DFT results

formula  space group  system  functional  remark  result  observed
rhombohedral La$_{4}$Ni$_{2}$InB$_{6}$  R-3m  -  DFT (PBEsol)  -  magnetization M 0.00 μB/atom  -
cubic In$_{7}$GeIrO$_{8}$  F-43m  -  hybrid DFT (HSE06)  -  calculated direct band gap 1.47 eV  -
orthorhombic Sc$_{3}$Ir  Pnma  -  DFT (r2SCAN)  -  magnetization M 0.00 μB/atom  -
orthorhombic CaAgSb  Pnma  -  Meep, on r2SCAN with the gap of HSE06  -  extinction ratio of the wire-grid polariser at a wavelength of 365 nm 39.4 dB; wire-grid transmittance T at λ = 365 nm 64 %  -
orthorhombic SrSi$_{2}$O$_{5}$  Cmce  -  DFT (r2SCAN)  -  magnetization M 0.00 μB/atom  -
Hg4SeS3  P-43m  (210) surface  r2SCAN+rVV10  -  surface energy σ 0.40 J/m²  -
NaCl-type barium telluride  -  -  DFT (r2SCAN)  -  volume per atom 44.0 Å³/atom  volume 42.62 Å³/atom (diffraction)
monoclinic Hg$_{5}$Re$_{2}$O$_{10}$  P2$_{1}$/c  -  G₀W₀@r2SCAN (with r2SCAN's spin-orbit coupling added)  -  calculated minimum direct band gap (G0W0+SOC) 3.15 eV; calculated G0W0+SOC direct–fundamental gap difference 0.25 eV  -
Co13Ga3  Amm2  -  DFT (r2SCAN)  -  magnetization M 1.34 μB/atom  -
orthorhombic gallium antimonate  Cmmm  -  r2SCAN+U  -  κ$_{L}$ along a at 300 K (BTE, r2SCAN+U) 36.68 W m⁻¹ K⁻¹; lattice thermal conductivity along the b axis at 300 K (BTE, r2SCAN+U) 18.95 W m⁻¹ K⁻¹; phonon thermal conductivity in the c direction at 300 K from the BTE with r2SCAN+U force constants 44.25 W m⁻¹ K⁻¹; lattice thermal conductivity along the most conductive direction at 300 K (BTE, r2SCAN+U) 44.25 W m⁻¹ K⁻¹; Λ$_{50}$ (r2SCAN+U phonon BTE, 300 K) 61.9 nm; average lattice thermal conductivity of the isotopically pure crystal at 300 K (BTE, r2SCAN+U) 33.71 W m⁻¹ K⁻¹  -
monoclinic Mg$_{2}$CdTe$_{3}$  Cc  -  DFT (r2SCAN)  -  maximum directional lattice thermal conductivity at 300 K from the Boltzmann transport equation with r2SCAN 5.51 W m⁻¹ K⁻¹  -
cubic MgCr$_{2}$Se$_{4}$  Fd-3m  -  DFT (r2SCAN)  -  bulk elastic modulus 72 GPa  -
HgCd7Te8  F-43m  -  strained cells' stresses (r2SCAN+rVV10)  -  AMSET input longitudinal modulus 61 GPa  -
rhombohedral La$_{7}$PBr$_{12}$  R-3  -  r2SCAN+rVV10  -  volume per atom 34.3 Å³/atom  -
tetragonal ErCoC  P4$_{2}$/mmc  -  DFT (r2SCAN)  -  volume per atom 14.8 Å³/atom  -
tetragonal ordered ZnSe$_{0.2}$S$_{0.8}$  I-4m2  -  DFT (r2SCAN)  -  volume per atom 20.2 Å³/atom  -
tetragonal zirconium orthosilicate  I4$_{1}$/amd  -  hybrid DFT (HSE06)  -  ε$_{∞}$ 3.68; lowest zone-center optical phonon frequency 146 cm-1; highest phonon frequency at Γ with the non-analytical term correction 1111 cm-1  electronic permittivity 3.84 (zircon, at optical frequencies, approximate)
Fe5Pt  Cmmm  -  DFT (r2SCAN)  -  shear elastic modulus 83 GPa; elastic modulus (E) 219 GPa  -
monoclinic Sr$_{3}$Ga$_{2}$As$_{4}$  C2/c  -  r2SCAN+rVV10 with the gap of HSE06, with independent particles  -  largest principal refractive index in the long-wavelength limit 3.13; single-oscillator energy E$_{0}$ 3.9 eV  -
tetragonal In$_{2}$AlP$_{3}$  I-4m2  temperature: 300, mass of: Al, mass: 69.7  Boltzmann equation in the hybrid HSE06, with Al's mass set to 69.7  -  average lattice thermal conductivity at 300 K from the Boltzmann transport equation (HSE06, mass of one element changed) 46.57 W m⁻¹ K⁻¹; largest principal value of the HSE06 BTE lattice thermal conductivity tensor at 300 K after mass substitution on one element 52.38 W m⁻¹ K⁻¹; lowest directional κ$_{L}$ at 300 K from the HSE06 phonon Boltzmann transport equation with one element's mass modified 34.96 W m⁻¹ K⁻¹; κ$_{ph}$ along the most conductive direction divided by κ$_{ph}$ along the least conductive at 300 K (Peierls–Boltzmann equation, HSE06, one element's mass artificially changed) 1.50; isotopically pure κ$_{lat}$ at 300 K (orientational average, phonon BTE, HSE06, mass substitution on one element) 46.92 W m⁻¹ K⁻¹; mean relative phonon linewidth at 300 K (BTE, HSE06, one element's mass changed) 0.27 %  -
tetragonal CaSc$_{4}$Rh$_{5}$  P4/mmm  -  DFT (r2SCAN)  -  crystal density 7.12 g cm⁻³; formation energy with respect to competing phases -3 meV atom⁻¹; atomisation energy per atom 5.47 eV per atom; DOS at E$_{F}$ 0.28 per eV per atom  -
Sr2GeSe4  Ama2  (110) surface  DFT (r2SCAN)  -  surface energy σ 0.36 J/m²  -
monoclinic CuNbO$_{3}$  C2/m  -  hybrid DFT (HSE06)  without LO-TO splitting  maximum zone-center phonon frequency (no LO-TO splitting) 926 cm-1  -
monoclinic GeBr$_{2}$F$_{2}$  C2/c  -  r2SCAN+rVV10  -  crystal density 3.74 g cm⁻³; formation energy with respect to competing phases 19 meV atom⁻¹; atomisation energy per atom 3.36 eV per atom  -